Computed values

| formula | symmetry | case | functional | remark | result | experiment |
|---|---|---|---|---|---|---|
| rock-salt AgCl | - | uniaxially strained by +1.6% along [111] | r2SCAN meta-GGA | - | lattice constant a 5.549 Å; density 5.575 g/cm³; mean distance to the nearest neighbour 2.774 Å; shortest distance from Cl to its first shell of neighbours 2.774 Å; longest distance from Cl to its first shell of neighbours 2.774 Å; mean transverse strain -0.715 % | unstrained AgCl (cerargyrite, NaCl type, Fm-3m): density = 5.5 g/cm³; unstrained AgCl (chlorargyrite, rock salt, Fm-3m): a = 5.549 Å (299 K, X-ray diffraction) |
| Y₃Zn₂In | P4/mmm | - | GAM | - | lowest optical phonon at the zone centre (negative if imaginary) 84.93 cm⁻¹ | - |
| V3Ag4 | P6/mmm | - | HISS | - | calculated band gap 0.00 eV | - |
| ZrSn₃Se₈ | P2/m | - | DFT-LDA | doubtful: it includes the strain energy of another functional's geometry | energy of formation -0.54 eV per atom | - |
| In₃Ga₄SbAs₆ | Cm | - | PET-OMat-S (machine-learned potential) | - | energy of formation -0.24 eV per atom | - |
| CsRbPdCl4 | Pmmm | - | N12 | without LO-TO splitting | top optical phonon 317 cm⁻¹ | - |
| Nb₂Al₃ | P4/m | - | DFT (PBEsol) | - | resistivity from phonons at 300 K (in the basal plane) 32.53 μΩ cm; resistivity from phonons at 300 K (along c) 25.55 μΩ cm; electron-phonon coupling constant λ 0.438; electrons' mean free path at 300 K 5.074 nm | - |
| SiGe | P4₃22 | uniaxially strained by +2.4% along [001] | r2SCAN meta-GGA | - | volume 21.6 Å³ per atom | - |
| CaSnO₃ | Imma | - | r2SCAN meta-GGA | - | energy of formation -2.50 eV per atom | - |
| AcAg2BSeS3 | P1 | - | vdW-DF2 | - | energy of mixing from AcAg2BS4 and AcAg2BSe4 in the I222 structure 2.862 meV/atom | - |
| Mg₃HgTe₄ | P4̄3m | - | r2SCAN meta-GGA | - | highest zone-centre vibration of the computed cell 266.0 cm⁻¹; energy of mixing from HgTe and MgTe in the F-43m structure 8.604 meV/atom | - |
| alpha-V2O5 | Pmmn | - | r2SCAN meta-GGA | doubtful: two programs disagree under PBEsol | static permittivity 16.6 | static permittivity = 13.8 |
| LaTaO₄ | I4₁/amd | - | HSE06+BSE | doubtful | binding energy of the lowest direct exciton 0.845 eV; refractive index at 589 nm with excitons 1.998 | - |
| MgCdS₂ | R3m | at a pressure of 6 GPa | r2SCAN meta-GGA | - | lowest optical phonon at the zone centre (negative if imaginary) 51.83 cm⁻¹; mean lattice thermal conductivity at 300 K 6.803 W/(m K); lattice thermal conductivity across the c axis at 300 K 7.741 W/(m K); lattice thermal conductivity along the c axis at 300 K 4.927 W/(m K); mean lattice thermal conductivity at 300 K with a single isotope of each element 6.925 W/(m K) | - |
| wurtzite BeO | P6₃mc | biaxial ε_∥ = -0.75%, (112̄0) plane | DFT (PBEsol) | - | volume 6.8 Å³ per atom | unstrained BeO (P63mc): volume = 6.90 Å³/atom (diffraction) |
| Be₂CdSe₃ | Cc | - | HISS | - | bulk modulus 71 GPa | - |
| Cu₂ZnSiSe₂Te₂ | Fmm2 | uniaxial ε_[001] = +2%, ε_⊥ = 0 | HSE06 hybrid DFT | - | calculated band gap 1.03 eV | - |
| HfZrIr2As2 | P-4m2 | - | r2SCAN+rVV10 | - | hole mass (harmonic mean over directions) 0.145 m_e | - |
| MoNi₄ | I4/m | - | SCAN+rVV10 | - | energy of formation -0.03 eV per atom | - |
| FrRb2TaO4 | I-42m | on the lattice of FrK2TaO4 | MS1 | - | calculated band gap 4.13 eV | - |
| TiSiO₄ | Cmmm | - | DFT (PBEsol) | - | calculated smallest direct gap 1.046 eV | - |
| Pt₂CoAl₃ | P4/mmm | - | MS0 | - | density of states within about 0.2 eV of the Fermi level 0.331 states/eV per atom | - |
| NaCd₂InSeS₃ | Cm | - | r2SCAN meta-GGA | - | mean distance from S to its 4 nearest neighbours 2.575 Å; mean distance from Se to its 4 nearest neighbours 2.677 Å | - |
| ZrZnAl2 | P4/mmm | - | r2SCAN meta-GGA | - | volume 16.7 Å³ per atom | - |
| Ag₂AuZn₃ | R3̄m | - | r2SCAN meta-GGA | doubtful | Drude plasma energy (along c) 7.368 eV | - |
| MgY₃C | Pm3̄m | uniaxially strained by +1% along [110] | DFT-LDA | - | density of states within about 0.2 eV of the Fermi level 1.405 states/eV per atom | - |
| Zr2SnSSe5 | P3m1 | - | DFT-LDA | - | volume 23.8 Å³ per atom | - |
| AgInGeS4 | I-4 | - | MS-B86bl | - | volume 25.7 Å³ per atom | - |
| ZrO2 | Pca21 | - | r2SCAN meta-GGA | - | volume 11.4 Å³ per atom | volume = 11.28 Å³/atom (diffraction) |
| GaSF | R3m | at a pressure of 6 GPa | TM | - | calculated band gap 3.67 eV | - |
| Al₃PAs₂ | P6₃mc | uniaxially strained by -1% along [11̄00] | PET-OMAD-S+D3(BJ) (machine-learned potential) | - | energy relative to the unstrained cell 0.653 meV/atom; uniaxial stress, positive in tension -0.998 GPa | - |
| Mg2YRu2 | I4/mmm | - | DFT (PBEsol) | - | bulk modulus 87 GPa | - |